Computed values

PET-MAD-S 1.6 (machine-learned potential) gives Sc$_{5}$N$_{4}$P in I4/m, tetragonal an atomic volume of 13 Å3/atom.

r2SCAN+rVV10 gives Cd$_{3}$MnTe$_{4}$ in Pmm2, orthorhombic a m$_{h}$* (harmonic average over directions) of 0.291 m₀ and a maximum local spin moment of 4.393 μ_B.

DFT-LDA predicts that α-cristobalite SiO2 in P41212 has an average electronic part of the relative permittivity of 2.271, a directionally averaged long-wavelength refractive index of 1.507 and a birefringence Δn (n$_{e}$ − n$_{o}$) of -0.004. Measurements on it find an electronic permittivity of 2.2 (along c), a refractive index of 1.484 (α-cristobalite, at 589.2 nm) and a size of the birefringence of 0.003 (α-cristobalite, single crystal, average value for the natural mineral).

SevenNet-0 (machine-learned potential) gives B20 ruthenium monosilicide (remark: without LO-TO splitting) an ω$_{max}$(Γ) of 304 cm^-1.

HSE06@PBE gives HfSnO$_{4}$ in Cmmm, orthorhombic (-1.5% uniaxial deformation along [010]) a calculated bandgap energy of 3.9 eV.

r2SCAN meta-GGA predicts that SrFe$_{2}$PbO$_{6}$ in P4/mmm, tetragonal has a density of states within about 0.2 eV of the Fermi energy of 0.150 states/eV per atom, a spin polarization near E$_{F}$ of 35.03 % and a maximum local spin moment of 3.368 μ_B.

DFT (PBE) gives Cd$_{2}$MgS$_{2}$Se in Imm2, orthorhombic (remark: doubtful: the cell isn't fully relaxed) an effective mass of electrons of 0.15 m₀.

SevenNet-l3i5 (machine-learned potential) gives lithium tantalate in Cmcm, orthorhombic a bulk modulus B of 64 GPa. In experiments on LiTaO3 (trigonal, R3c), the bulk modulus is 126.36 GPa (298 K, adiabatic, Hill average of single-crystal elastic constants).

DFT (PBE) predicts that ST12 germanium (+1.2% uniaxial deformation along [110]) has a mean transverse strain ε$_{trans}$ of -0.311 %.

DFT (PBEsol) predicts that InGa4AlN6 in P3m1 (-2% uniaxial strain along [0001]) has a mean transverse strain ε$_{trans}$ of 0.464 %.

PW91 predicts that MnPd$_{2}$Sb in P4/mmm, tetragonal (antiferromagnetic order between adjacent (100) planes) (remark: doubtful: it includes the strain energy of another functional's geometry) has an energy difference ΔE with respect to the ferromagnetically initialised state of -48.18 meV per Mn atom.

r2SCAN meta-GGA gives Pd3Ag3Sn2 in Pmm2 (-1.6% biaxial strain in the (100) plane) a density of states within about 0.2 eV of the Fermi energy of 0.369 states/eV per atom, a strain energy of 4.576 meV per atom and a mean in-plane stress σ$_{∥}$ (positive = tensile) of -2.898 GPa.

PET-OMAD-S (machine-learned potential) gives CdZn$_{3}$O$_{4}$ in Amm2, orthorhombic (-0.5% (001) biaxial strain) an atomic volume of 13 Å3/atom.

r2SCAN meta-GGA gives GaAlSb$_{2}$ in Cm, monoclinic (Cm-ordered, unlike-pair fraction 39%) an atomic volume of 29 Å3/atom.

HSE03 predicts that Sr2GeReO6 in P-3m1 (remark: not the ground state) has a maximum local spin moment of 1.482 μ_B.

r2SCAN+D3(BJ) predicts that In2GaAlSb4 in Cm has a m$_{h}$* (harmonic average over directions) of 0.071 m₀.